{"formula": "Rb2KTeH", "sg": "P4/mmm", "xc": "WC", "bulk modulus K [GPa]": 15}
{"formula": "CaGe (calcium germanide)", "sg": "Cmcm", "case": "+1.5% isotropic strain within the (001) plane", "xc": "r2SCAN meta-GGA", "unit cell dimension a [Å]": 4.624, "length of lattice vector b [Å]": 10.94, "c-axis lattice parameter [Å]": 3.984, "density [g/cm3]": 3.716, "average distance from each atom to its closest neighbor [Å]": 2.855, "minimum first-shell coordination distance d_min of Ge [Å]": 2.586, "experiment": "CaGe (Cmcm): a = 4.57, b = 10.832, c = 3.998 Å (single crystal, 200 K, single-crystal X-ray diffraction, on the paper's own axes)"}
{"formula": "Sr2GeO4", "sg": "Ama2", "case": "-1% isotropic strain within the (010) plane", "xc": "r2SCAN0", "theoretical bandgap [eV]": 6.02}
{"formula": "intermetallic InTi2Mo", "sg": "P4/mmm", "xc": "PET-OMat-S (machine-learned potential)", "softest optical mode frequency at q = 0 (negative if unstable) [cm^-1]": 125.0}
{"formula": "BaNiO3", "sg": "P63mc", "case": "-1.5% uniaxial strain along [11-20]", "xc": "r2SCAN meta-GGA", "remark": "doubtful; without LO-TO splitting", "top zone-centre optical mode [cm^-1]": 650}
{"formula": "intermetallic Be5Cu", "sg": "F-43m", "xc": "DFT (PBEsol)", "electron-phonon resistivity at 300 K [μΩ-cm]": 7.7}
{"formula": "HfZrGe (hafnium zirconium germanide)", "sg": "P4/nmm", "xc": "r2SCAN meta-GGA", "density [g/cm3]": 9.613, "average distance from each atom to its closest neighbor [Å]": 2.764, "unit cell dimension a [Å]": 3.930, "c-axis lattice parameter [Å]": 7.658, "average distance from the Hf site to its 5 nearest neighbors [Å]": 2.835}
{"formula": "YAlCO", "sg": "P63mc", "xc": "DFT (PBEsol)", "remark": "without LO-TO splitting", "top zone-centre optical mode [cm^-1]": 772}
{"formula": "Mg2Zn3CdSe2Te4", "sg": "C2", "xc": "r2SCAN meta-GGA", "orientationally averaged electronic relative permittivity ε_r,∞": 6.417, "directionally averaged long-wavelength refractive index": 2.533}
{"formula": "intermetallic TiTaIr2", "sg": "Pm", "xc": "DFT (PBEsol)", "remark": "without LO-TO splitting", "top zone-centre optical mode [cm^-1]": 237}
{"formula": "Al4NPAs2", "sg": "P-42m", "xc": "HSE06 hybrid DFT", "enthalpy of formation [eV atom⁻¹]": -0.63}
{"formula": "VTi2SiC4", "sg": "P3m1", "xc": "DFT (PBEsol)", "softest optical mode frequency at q = 0 (negative if unstable) [cm^-1]": 88.71}
{"formula": "ordered Mg0.5Zn0.5O", "sg": "P3m1", "xc": "WC", "remark": "doubtful: it includes the strain energy of another functional's geometry", "energy relative to the P4/mmm phase [meV atom⁻¹]": 6.11}
{"formula": "La2HfZrO7", "sg": "Cm", "xc": "r2SCAN meta-GGA", "remark": "without LO-TO splitting", "top zone-centre optical mode [cm^-1]": 787}
{"formula": "Ba2PtH4 (barium platinum hydride)", "sg": "I4/mmm", "xc": "BLYP+D3(BJ)-ATM", "enthalpy of formation [eV atom⁻¹]": -0.71}
{"formula": "HfPt2Se4Te2", "sg": "P-3m1", "xc": "rVV10", "remark": "without LO-TO splitting", "top zone-centre optical mode [cm^-1]": 199}